crystal & space group & method & remark & V/N [Å³ per atom] & observed \\
\hline
monoclinic AuTa$_2$ & C2/m & r2SCAN+rVV10 & - & 17.6 & - \\
tetragonal Al$_5$IrTi$_4$ & P4/mmm & PET-OMat-S (machine-learned potential) & - & 15.8 & - \\
triclinic C$_6$H$_{12}$Te$_2$ & P$\bar{1}$ & rVV10 & - & 11.2 & - \\
hexagonal BaHISe & P6$_3$mc & LAK & - & 36.6 & - \\
antiperovskite La3InN & Pm-3m & vdW-DF-cx & - & 26.2 & volume = 26.96 Å³/atom (diffraction) \\
tetragonal IrLi$_4$O$_4$ & I4/m & HISS & not the ground state & 10.4 & - \\
CdZn3S2Te2 & R3m & Stillinger-Weber (force field) & - & 25.0 & - \\
orthorhombic Ru$_3$Si$_3$WZr$_2$ & Amm2 & PBEsol & - & 14.9 & - \\